Computed values

SnSi2N4 (space group Cc), neutral Sn vacancy, 28-atom cell; LDA; theoretical widest band gap in the vicinity of the Fermi level: 1.443 eV; theoretical HOMO-LUMO gap: 0.000 eV
TeO3 (space group R-3c), Lu on the Te site, 12.5% Lu; GGA-PBEsol; theoretical widest band gap in the vicinity of the Fermi level: 1.222 eV; theoretical HOMO-LUMO gap: 0.000 eV [measured: undoped TeO3 (VF3-type rhombohedral (phase I, beta-TeO3), R-3c): band gap = 3.25 eV (powder)]
Al2ScCNO (space group R-3m), Lu on the Sc site (next to 6 C), 1 in 6; HSE; theoretical widest band gap in the vicinity of the Fermi level: 1.042 eV; theoretical HOMO-LUMO gap: 1.042 eV
TlKCl2 (space group P4/mmm); LDA; theoretical widest band gap in the vicinity of the Fermi level: 1.969 eV; theoretical HOMO-LUMO gap: 1.969 eV
Cu2CdSnS3Se (space group Cm), neutral Sn-on-S antisite (site 1 of 2), 32-atom cell; HSE; theoretical widest band gap in the vicinity of the Fermi level: 0.295 eV; theoretical HOMO-LUMO gap: 0.295 eV
ordered CsNa1.5Li0.5As (space group Pm), Mg on the Na site (next to 3 As, 1 Li and 2 Na), 1 in 12; r²SCAN+rVV10; theoretical widest band gap in the vicinity of the Fermi level: 0.650 eV; theoretical HOMO-LUMO gap: 0.000 eV
keatite (SiO2), Ga on the Si site (site 1 of 2), 1 in 12; HSEsol; theoretical widest band gap in the vicinity of the Fermi level: 6.424 eV; M_tot per cell: 1 Bohr magnetons; largest atomic spin magnetic moment: 0.161 Bohr magnetons [measured: undoped SiO2 (amorphous, fused silica): band gap = 9.0 eV (298 K)]
MoVO5 (space group P4/n); HSE06+D3; theoretical widest band gap in the vicinity of the Fermi level: 2.473 eV; theoretical HOMO-LUMO gap: 2.473 eV; largest atomic spin magnetic moment: 1.013 Bohr magnetons [measured: optical gap = 0.9 eV (direct allowed extrapolation, lower of two edges, photoacoustic spectroscopy), ordered moment = 0.41 μB (for V, 2 K, neutron powder diffraction)]
CuYF6 (space group R-3), neutral interstitial O, 32-atom cell; PBEsol+U; theoretical widest band gap in the vicinity of the Fermi level: 2.703 eV; theoretical HOMO-LUMO gap: 0.324 eV
NbCl2BrI (space group Immm), F on the Cl site, 1 in 12; DD-RSH-CAM; theoretical widest band gap in the vicinity of the Fermi level: 2.612 eV; theoretical HOMO-LUMO gap: 2.612 eV
GeSiN2O (space group Pc), Se substituting for O (next to 1 Ge and 1 Si), 1 in 8; DD-r²SCANH; theoretical widest band gap in the vicinity of the Fermi level: 4.674 eV; theoretical HOMO-LUMO gap: 4.674 eV
Zn2MgTe3 (space group Cc), Se on the Te site (site 3 of 3), 1 in 18; HSE; theoretical widest band gap in the vicinity of the Fermi level: 2.438 eV; theoretical HOMO-LUMO gap: 2.438 eV
InAl4Sb5 (space group I-4m2), neutral Al-on-Sb antisite (site 3 of 3), 30-atom cell; DD-RSH-CAM (remark: doubtful: the moment doesn't fit the electron count, so bands are partly filled on this k-mesh); theoretical widest band gap in the vicinity of the Fermi level: 0.907 eV; theoretical HOMO-LUMO gap: 0.000 eV; M_tot per cell: 1.75 Bohr magnetons; largest atomic spin magnetic moment: 0.281 Bohr magnetons
BaMgGe (space group P213); DD-RSH-CAM+SOC; theoretical widest band gap in the vicinity of the Fermi level: 0.754 eV; theoretical HOMO-LUMO gap: 0.754 eV
Cu2BaO2 (space group I4_1/amd), B on the Cu site, 1 in 12; HSE; theoretical widest band gap in the vicinity of the Fermi level: 1.760 eV; theoretical HOMO-LUMO gap: 1.760 eV
IrBaSbO6 (space group P312), neutral Sb self-interstitial, 27-atom cell; r²SCAN+D3(BJ)-ATM; theoretical widest band gap in the vicinity of the Fermi level: 1.348 eV; theoretical HOMO-LUMO gap: 0.168 eV